Simulation summary

Crystal, Space group, Case, Method, Remark, Result, measured
HfTa3, Cmmm, +1.5% uniaxial strain along [001], LAK, -, N(E) within ~0.2 eV of EF 1.353 states/eV per atom, -
InGaAl2Se6, "R3, rhombohedral", -, MACE-MPA-0+D3(BJ) (machine-learned potential), -, bulk modulus K 72 GPa, -
CaSO4 (calcium sulfate), "F-43m, cubic", at 1 GPa, SCAN, -, calculated direct band gap 5.707 eV, -
Ga5AlP2As4, R3, at 6 GPa, PBEsol, -, lattice constant a 6.663 angstrom; c 19.06 angstrom; ρ 5.011 g/cm3; average nearest-neighbor distance 2.343 angstrom; minimum first-shell distance around Ga 2.316 angstrom; longest Ga bond length in the first coordination shell 2.406 angstrom, -
MgO (magnesium oxide), "Fm-3m, cubic", ε_biax = -1.6% in the (001) plane, PBE, -, ρ 3.570 g/cm3; average nearest-neighbor distance 2.089 angstrom; minimum first-shell distance around Mg 2.089 angstrom; longest Mg bond length in the first coordination shell 2.147 angstrom; strain perpendicular to the (001) plane 1.109 %, "unstrained MgO (periclase, Fm-3m): density 3.58 g/cm³ (298 K)"
MoIrSi, "F-43m, cubic", -, PET-OMat-S (machine-learned potential), without LO-TO splitting, ω_max(Γ) 289 cm⁻¹, -
TiWO5, "Cc, monoclinic", ε_biax = +0.8% in the (100) plane, PBE+U, -, calculated Eg 2.1 eV, -
2H-tungsten diselenide, "P63/mmc, hexagonal", -, PBE, -, harmonic average of the effective mass of holes over crystal directions 0.829 m_0, "WSe2 (monolayer, P63/mmc): hole mass 0.45 m_e (monolayer, temperature dependence of Shubnikov-de Haas oscillation amplitude)"
CdHgZn3Te5, Cc, -, HSE06+D3(BJ), doubtful: it includes the strain energy of another functional's geometry, energy relative to the Cm ordering with 33% unlike pairs 0.143 meV atom⁻¹, -
TaS2, -, sheet, PBEsol, -, average nearest-neighbor distance 2.462 angstrom; vertical height h between the lowest and highest atoms 3.120 angstrom; lattice constant a 3.299 angstrom; average nearest-neighbor distance at the 6-coordinate Ta site 2.462 angstrom, -
Fe4GaAlB4, "Cmmm, orthorhombic", -, PBEsol, -, N(E) within ~0.2 eV of EF 0.486 states/eV per atom; spin polarization P close to the Fermi level -10.58 %; largest atomic spin magnetic moment 1.248 μB, -
K2Pb2PSb, P3m1, -, rev-vdW-DF2, -, bulk modulus K 21 GPa, -